First-principles data

## Ba₂NBr [R3̄m]
DFT-HSE06 results
calculated min. direct gap: 1.91 eV
calculated electronic band gap Eg with SOC included: 1.90 eV

## (O₂)FeF₆ [P1̄]
DFT-HSE06 results
calculated min. direct gap: 2.79 eV

## GaVF6 [R-3]
DFT-HSE06 results
calculated min. direct gap: 3.78 eV

## Ba₃Cr₂O₆ [R3̄c]
DFT-HSE06 results
calculated min. direct gap: 4.05 eV

## zinc-blende GaN [F-43m]
DFT-HSE06 results
calculated min. direct gap: 3.00 eV
calculated electronic band gap Eg with SOC included: 3.00 eV
lab value: band gap 3.28 eV, band gap 3.3 eV (zincblende, 0 K, direct)

## MoBrCl₃ [P1̄]
DFT-HSE06 results
calculated min. direct gap: 1.31 eV

## K₂NaAcCl₆ [P2₁/c]
r2SCAN+rVV10 results
calculated min. direct gap: 6.09 eV
calculated electronic band gap Eg with SOC included: 6.06 eV

## Tl₃LaTm₂Te₆ [C2/m]
DFT-HSE06 results
remark: 4f levels left out
calculated min. direct gap: 1.64 eV
calculated electronic band gap Eg with SOC included: 0.98 eV
calculated lowest direct energy gap with spin–orbit effects: 1.43 eV

## Pb₂EuSbO₆ [R3̄]
DFT-HSE06 results
calculated min. direct gap: 2.61 eV

## CaSiP₂ [I4̄2d]
DFT-r2SCAN results
calculated min. direct gap: 1.83 eV

## Ba₃V₂Se₈ [R3̄m]
DFT-HSE06 results
calculated min. direct gap: 1.75 eV
calculated electronic band gap Eg with SOC included: 1.50 eV

## C₁₄H₉F₃N₄O [P1̄]
DFT-HSE06 results
calculated min. direct gap: 3.50 eV
calculated electronic band gap Eg with SOC included: 3.36 eV